{"compound": "HfO4Sn", "space_group": "Cmmm", "system": "under an applied pressure of 7.5 GPa", "method": "PET-MAD-S 1.6+D3(BJ) (machine-learned potential)", "atomic volume [Å³ per atom]": 11.9}
{"compound": "BBa2ClN2", "space_group": "R-3m", "method": "PET-OMAD-S (machine-learned potential)", "lowest zone-centre optic mode frequency (negative when imaginary) [cm-1]": 31.36}
{"compound": "AgAuIn2", "space_group": "P-3m1", "method": "PBEsol", "ΔHf [eV/atom]": -0.12}
{"compound": "K2PtSb2", "space_group": "Cmcm", "method": "optPBE-vdW", "atomic volume [Å³ per atom]": 33.2}
{"compound": "Cd4S4SnTe", "space_group": "R3m", "method": "AM05", "ΔHf [eV/atom]": -0.45}
{"compound": "B1 OSr", "method": "r2SCAN+D3(BJ)-ATM", "remark": "without LO-TO splitting", "ω_max(Γ) [cm-1]": 220, "measured": "highest zone-centre phonon 224 cm⁻¹"}
{"compound": "NbSn2", "space_group": "I4/mcm", "method": "vdW-DF2", "ΔHf [eV/atom]": 0.12}
{"compound": "BGeNaO4", "space_group": "I-4", "method": "MACE-MPA-0+D3(BJ) (machine-learned potential)", "atomic volume [Å³ per atom]": 11.7}
{"compound": "IrMn2Rh3Ta2", "space_group": "Fmmm", "method": "PBEsol", "mean interatomic distance between rhodium and its 12 nearest neighbouring atoms [Å]": 2.703}
{"compound": "BrGaS", "space_group": "C2/m", "method": "r2SCAN+D3(BJ)", "atomic volume [Å³ per atom]": 26.1}
{"compound": "MoPt2Ni2", "space_group": "C2/m", "method": "mBEEF", "ΔHf [eV/atom]": -0.25}
{"compound": "ordered Rb0.5Na0.5BeP", "space_group": "P4mm", "method": "MS1", "atomic volume [Å³ per atom]": 20.1}
{"compound": "As2GeZn", "space_group": "R3m", "system": "using the ZnSnAs2 cell parameters", "method": "r2SCAN", "theoretical VBM–CBM gap [eV]": 0.00, "measured": "unstrained As2GeZn (I-42d): band gap 1.15 eV"}
{"compound": "Al3PSb2", "space_group": "P3m1", "method": "r2SCAN", "cell parameter a [Å]": 4.190, "length of lattice vector c [Å]": 20.76, "mass density [g/cm3]": 3.739, "⟨dNN⟩ [Å]": 2.529}
{"compound": "ordered Cd0.625Hg0.375S", "space_group": "P3m1", "method": "PBEsol", "atomic volume [Å³ per atom]": 25.0}
{"compound": "ordered Cs0.5Rb0.5CaAs", "space_group": "P4mm", "method": "v2-sregTM", "directionally averaged hole effective mass (harmonic mean) [m_e]": 0.987}
{"compound": "BaF2", "space_group": "P-62m", "method": "PET-MAD-S 1.6 (machine-learned potential)", "atomic volume [Å³ per atom]": 17.8, "measured": "BaF2 (Fm-3m): volume 19.86 Å³/atom (diffraction)"}
{"compound": "HfCoZn", "space_group": "Cmcm", "method": "PBEsol", "atomic volume [Å³ per atom]": 14.6}
{"compound": "AuLaNaP", "space_group": "F-43m", "method": "MGGAC", "directionally averaged hole effective mass (harmonic mean) [m_e]": 0.459}
{"compound": "ordered TlI0.5Cl0.5", "space_group": "Amm2", "system": "-1% (001) biaxial strain", "method": "RS-DDH", "theoretical VBM–CBM gap [eV]": 2.51}
{"compound": "As2Na2Th", "space_group": "P-3m1", "system": "-1.2% (11-20) biaxial strain", "method": "PET-OMat-S (machine-learned potential)", "strain energy per atom [meV/atom]": 2.064, "⟨σ∥⟩ (tension positive) [GPa]": -1.034}
{"compound": "ordered Mg0.125Zn0.875S0.625Se0.375", "space_group": "P3m1", "method": "PBEsol", "elastic Debye temperature θD [K]": 311.2}
{"compound": "As4BGa3", "space_group": "R3m", "method": "AM05", "remark": "doubtful: it includes the strain energy of another functional's geometry", "ΔHf [eV/atom]": -0.10}
{"compound": "ordered Ba0.5Sr0.5AlGaO4", "space_group": "P-3", "method": "r2SCAN", "remark": "without LO-TO splitting", "ω_max(Γ) [cm-1]": 908}
{"compound": "BiLiO8W2", "space_group": "I-4", "method": "HSE06", "theoretical smallest valence-to-conduction band gap at the same k-point [eV]": 4.656}
{"compound": "ordered KCuSe0.25S0.75", "space_group": "Imm2", "system": "+1.2% (010) biaxial strain", "method": "HSE06", "maximum first-shell Cu–neighbour separation r_max [Å]": 2.464, "out-of-plane strain ε⊥ for the (010) orientation [%]": -0.643}
{"compound": "ordered Fr2KI0.5Br2.5", "space_group": "Cm", "method": "HSE06", "theoretical VBM–CBM gap [eV]": 4.58}
{"compound": "AuPbAs", "space_group": "P3m1", "method": "SevenNet-l3i5 (machine-learned potential)", "lowest zone-centre optic mode frequency (negative when imaginary) [cm-1]": 44.59}
{"compound": "AlO4W", "space_group": "C2/m", "system": "-2% (001) biaxial strain", "method": "r2SCAN", "strain energy per atom [meV/atom]": 10.86, "⟨σ∥⟩ (tension positive) [GPa]": -8.859}
{"compound": "HfSe2", "space_group": "Fddd", "method": "PBE0", "theoretical VBM–CBM gap [eV]": 1.73, "measured": "HfSe2 (P-3m1): band gap 1.13 eV (n-type)"}
{"compound": "Br2CaF4SbTl", "space_group": "C2", "method": "r2SCAN", "lowest zone-centre optic mode frequency (negative when imaginary) [cm-1]": -79.99, "mean electronic dielectric constant ε∞": 3.345, "n∞ (orientational average)": 1.829}
{"compound": "CTaV2", "space_group": "P63/mmc", "method": "r2SCAN", "mass density [g/cm3]": 9.613, "⟨dNN⟩ [Å]": 2.230, "cell parameter a [Å]": 2.876, "length of lattice vector c [Å]": 14.22, "⟨dNN⟩ (V site, 3-fold coordination) [Å]": 2.015}